Computed values

monoclinic Zr₂N₂O in P2₁/m, +3% biaxial strain in the (001) plane by PBE => lattice constant a 4.452 Å, lattice constant b 3.582 Å, lattice constant c 8.604 Å, density 5.608 g/cm³, mean distance to the nearest neighbour 2.119 Å, shortest distance from Zr to its first shell of neighbours 2.050 Å
monoclinic ordered Si₀.₅Ge₀.₅ in Cm by PET-MAD-S 1.6 (machine-learned potential) => volume 21.4 Å³/atom
ferroelectric LiTaO₃, +0.75% uniaxial strain along [11-20] by r2SCAN => energy relative to the unstrained cell 0.393 meV/atom, uniaxial stress, positive in tension 1.583 GPa
cubic FeNi in Pm3̄m, on the lattice of FePd by PBEsol => mean distance to the nearest neighbour 2.597 Å, mean distance from the Ni site to its 8 nearest neighbours 2.597 Å
cubic Ba₂PbTiO₆ in Fm3̄m, at 5 GPa by r2SCAN => lattice constant a 8.193 Å, density 7.558 g/cm³, mean distance to the nearest neighbour 2.162 Å, mean distance from the Pb site to its 6 nearest neighbours 2.142 Å
rhombohedral ordered Na₀.₅Li₀.₅TaO₃ in R3 by MACE-MPA-0 (machine-learned potential) => elastic constant C44 65.39 GPa, Poisson's ratio (Hill average) 0.222, longitudinal speed of sound in a polycrystal 5.348 km/s, transverse speed of sound in a polycrystal 3.197 km/s, elastic Debye temperature 463.8 K
tetragonal ordered InTe₀.₅Se₀.₂₅S₀.₂₅ in I4̄m2, +3% biaxial strain in the (001) plane by PBEsol => theoretical band gap 0.00 eV
trigonal TiO₂ in P3₁21, -1% biaxial strain in the (0001) plane by Buckingham (force field) => energy relative to the unstrained cell 0.490 meV/atom, mean in-plane stress, positive in tension -0.359 GPa
TiTa in P4/mmm by LDA => formation energy 0.12 eV/atom
Sb2SSeI2 in Pmn21, +1.8% shear strain between [100] and [001] by SevenNet-0+D3(BJ) (machine-learned potential) => energy relative to the unstrained cell 0.357 meV/atom, shear stress 0.210 GPa
stannite-type Cu₂FeSnSe₄, -1% uniaxial strain along [110] by PBEsol => theoretical band gap 0.00 eV [measured: Cu2FeSnSe4 (I-42m): band gap = 1.16 eV (nanostructure, UV-vis absorption)]
orthorhombic ordered Sc₀.₆In₀.₂Al₀.₂N in Imm2 by PBE => lattice constant a 3.167 Å, lattice constant b 4.522 Å, lattice constant c 15.76 Å, density 5.102 g/cm³, mean distance to the nearest neighbour 2.182 Å, shortest distance from In to its first shell of neighbours 2.267 Å
Mo3Ti in Pm-3n by PBE => bulk modulus 213 GPa
AlBN2 in Amm2 by rVV10 => volume 11.5 Å³/atom
SiC in P-6m2 by r²SCAN+D3(BJ) => density of states within about 0.2 eV of the Fermi level 0.259 states/eV per atom, mean Fermi velocity 11.51 10⁵ m/s
cubic AlN in Fm3̄m by MACE-MPA-0 (machine-learned potential) => formation energy -1.29 eV/atom [measured: AlN (P63mc): formation enthalpy = -76.1 kcal/mol (298 K, dissociation pressure)]